Calculated properties

AM05+U run on MnFeC2O6 in R-3 finished: net spin moment = 0.90 μB/atom
PBE+U run on Na6Ni2O5 in P4_2/mnm, No. 136 finished: net spin moment = 0.00 μB/atom
revPBE run on MnCo3 in P4/mmm, No. 123, (001) in-plane biaxial strain of -1% finished: net spin moment = 2.16 μB/atom [experiment: unstrained Co0.75Mn0.25 (alloy, Fm-3m): saturation moment per atom 0.5 μB (magnetisation)]
DFT-PBE run on BeZr2Co5C2 in P4/mbm finished: net spin moment = 0.00 μB/atom
DFT-PBEsol run on CdMn4S5 in R-3m finished: net spin moment = 1.69 μB/atom
DFT-PBE run on Fe2Ni3 in R-3m, No. 166, +1.5% biaxial strain parallel to (0001), zero out-of-plane strain finished: net spin moment = 1.40 μB/atom [experiment: unstrained Fe0.4Ni0.6 (alloy, Fm-3m): saturation moment per atom 1.5 μB (magnetisation)]
PBE+U run on V2OF5 in P3_2, No. 145 finished: net spin moment = 0.38 μB/atom
DFT-PBE run on La7Co4C9 in C2/m, No. 12 finished: net spin moment = 0.00 μB/atom
DFT-PBE run on PdCoGaAl in P4mm, No. 99, at p = 8 GPa finished: net spin moment = 0.11 μB/atom
DFT-PBEsol run on Mg2LaNi9 in R-3m, No. 166, +1% biaxial strain parallel to (0001), zero out-of-plane strain (remark: doubtful) finished: net spin moment = 0.18 μB/atom
DFT (LDA) run on rock-salt chromium mononitride in Fm-3m, No. 225 (remark: not the ground state) finished: net spin moment = 0.91 μB/atom
DFT-PBEsol run on D022 VPt3 finished: net spin moment = 0.12 μB/atom [experiment: saturation moment per atom 0.025 μB (4.2 K, high-field magnetization to 150 kOe)]
WC run on C15 ZrMn2 in Fd-3m, No. 227 finished: net spin moment = 0.47 μB/atom
DFT-PBE run on MnFeNi6 in P4/mmm, No. 123 finished: net spin moment = 1.23 μB/atom
DFT (LDA) run on Sr2SnRuO6 in I4/m, No. 87 finished: net spin moment = 0.20 μB/atom
DFT-r2SCAN run on Cu2Sc3GaO8 in R-3m, No. 166 finished: net spin moment = 0.14 μB/atom
DFT (LDA) run on TiCr3S6 in R3, No. 146 finished: net spin moment = 0.20 μB/atom
DFT-HSE06 run on VPBr, sheet, +1% biaxial strain in its plane (remark: doubtful: a missing or small moment may come from starting with too little spin, or none) finished: net spin moment = 0.01 μB/atom
PBE+U run on CaCdCr4O8 in Pmmn finished: net spin moment = 0.00 μB/atom
PBE+D3(BJ) run on GaVAs2I2 in Cm, No. 8, cell parameters taken from AlVAs2I2 finished: net spin moment = 0.12 μB/atom
WC run on Mn4HgPb in P-6m2, No. 187 finished: net spin moment = 0.03 μB/atom
DFT (LDA) run on MnFe5Ni6 in P4/mmm, No. 123, (001) in-plane biaxial strain of -3% finished: net spin moment = 1.19 μB/atom
DFT-PBEsol run on VSi3C4 in P3m1, No. 156 finished: net spin moment = 0.06 μB/atom
PBEsol0 run on CdMnTe2 in R3m, No. 160, at p = 1.5 GPa finished: net spin moment = 1.25 μB/atom
DFT-r2SCAN run on ScMo4Cr2O17 in P-3m1, No. 164 finished: net spin moment = 0.00 μB/atom
PBE+D3(BJ) run on NiBr2 in R-3m, +1.6% biaxial strain in the (0001) plane finished: net spin moment = 0.67 μB/atom
DFT-HSE06 run on cubic BFO finished: net spin moment = 1.00 μB/atom [experiment: BiFeO3 (perovskite): saturation moment per atom 0.01 μB (in a saturating field, 5 K, weak ferromagnetism of canted antiferromagnet, epitaxial film, SQUID magnetometry)]
DFT-PBEsol run on CoPd in P4/mmm, spins ferromagnetic finished: net spin moment = 1.12 μB/atom [experiment: CoPd (alloy, Fm-3m): saturation moment per atom 1.165 μB (magnetic induction)]
DFT-HSE06 run on VPtS4 in P2/m, No. 10, at p = 2 GPa finished: net spin moment = 0.25 μB/atom
PBE+U run on NaFeO2 (sodium ferrite) in C2/m, No. 12, (001) in-plane biaxial strain of +1% finished: net spin moment = 0.00 μB/atom [experiment: unstrained NaFeO2 (R-3m): saturation moment per atom 1.25 μB (in a saturating field, pulsed-field magnetization to 25 T)]
DFT-PBEsol run on RuMnO4 in Pmmm, No. 47 finished: net spin moment = 0.01 μB/atom
LAK run on ZrTiN2 in P-6m2, No. 187 finished: net spin moment = 0.17 μB/atom